{"compound": "thallium aluminum oxide (TlAlO2)", "space_group": "#227", "method": "HSE06@PBE", "calculated band gap [eV]": 3.5}
{"compound": "NaInB2C2", "space_group": "P-3m1", "method": "LAK", "calculated band gap [eV]": 0.0}
{"compound": "potassium sulfide (K2S3)", "space_group": "#36", "method": "HSEsol", "calculated band gap [eV]": 2.4}
{"compound": "cubic SrTiO3", "space_group": "Pm-3m", "system": "+1.5% biaxial strain in the (111) plane", "method": "GW (G₀W₀@PBE)", "calculated band gap [eV]": 3.1, "measured": "unstrained SrTiO3 (Pm-3m): band gap 3.2 eV (powder, photoelectrochemical photocurrent spectrum)"}